Simulation summary

Q: What does DFT (r2SCAN) give for Hg<sub>4</sub>O<sub>16</sub>Sn<sub>3</sub>Tl<sub>2</sub>Zn<sub>3</sub> (P2)?
A: The calculated energy band gap is 0.22 eV.

Q: What does r2SCAN+rVV10 with HSE06 band edges give for cubic DyH<sub>2</sub>(111) on cubic SrF<sub>2</sub>(111) (remark: this method failed a lab check: a barrier's change between two metals on one substrate; 4f levels left out)?
A: The n-type Schottky barrier is 1.67 eV and the p-type Schottky barrier is 7.40 eV.

Q: What does DFT (r2SCAN) give for orthorhombic B<sub>2</sub>Mo<sub>2</sub>Ni?
A: The atomic volume is 10.2 A^3/atom.
In experiments on it, the volume is 10.23 Å³/atom (diffraction).

Q: What does r2SCAN+rVV10 give for cubic NaBr(100)/tetragonal ThOTe(001)?
A: The work of separation W<sub>sep</sub> is 0.325 J/m², the shortest interatomic distance across the interface is 3.16 angstrom and the interfacial dipole shift is -0.304 eV.

Q: What does DFT (r2SCAN) give for TaY on amorphous HfO2 (remark: a learned potential made the glass)?
A: The work function of the separated electrode is 3.03 eV and the unrelaxed work of separation is 3.42 J/m².

Task: estimate the HSE06 + spin-orbit coupling result for an In<sub>0.4375</sub>Ga<sub>0.5625</sub>As/AlAs<sub>0.625</sub>Sb<sub>0.375</sub> heterostructure, (001) orientation, at the in-plane lattice constant of In<sub>0.875</sub>Al<sub>0.125</sub>As.
Answer: conduction-band edge of AlAs<sub>0.625</sub>Sb<sub>0.375</sub> above that of In<sub>0.4375</sub>Ga<sub>0.5625</sub>As 0.863 eV, valence-band edge of In<sub>0.4375</sub>Ga<sub>0.5625</sub>As above that of AlAs<sub>0.625</sub>Sb<sub>0.375</sub> 0.168 eV, calculated E<sub>g</sub>(In<sub>0.4375</sub>Ga<sub>0.5625</sub>As) 0.304 eV and calculated E<sub>g</sub>(AlAs<sub>0.625</sub>Sb<sub>0.375</sub>) 1.34 eV

Task: estimate the G0W0 with spin-orbit coupling result for As<sub>16</sub>B<sub>2</sub>Be<sub>3</sub>Ga<sub>8</sub>GeSi<sub>2</sub> (P-4).
Answer: calculated energy band gap 1.65 eV

Task: estimate the r2SCAN+rVV10 result for fcc Pt(111)/orthorhombic MgTi<sub>2</sub>O<sub>5</sub>(001) (remark: this method failed a lab check: work of separation).
Answer: work of separation W<sub>sep</sub> 1.17 J/m²

Task: estimate the DFT-PBEsol result for B<sub>8</sub>Hf<sub>2</sub>Ti<sub>3</sub>Zn (R-3m).
Answer: magnetic moment per atom 0.00 Bohr magnetons per atom

Task: estimate the r2SCAN+rVV10 result for beta-O<sub>3</sub>Te.
Answer: shear elastic modulus 117 GPa and elastic modulus 265 GPa

Q: What does r2SCAN+rVV10 give for Pt(111) on NaTaO<sub>3</sub>(120) (orthorhombic perovskite structure)?
A: The vertical distance across the interface is 1.87 angstrom.

Q: What does r2SCAN+rVV10 with HSE06 band edges give for a film of cubic CrN(100) on monoclinic CaGa<sub>4</sub>O<sub>7</sub>(100)?
A: The valence-band edge of CrN above that of CaGa<sub>4</sub>O<sub>7</sub> is 2.05 eV and the conduction-band edge of CrN above that of CaGa<sub>4</sub>O<sub>7</sub> is -0.816 eV.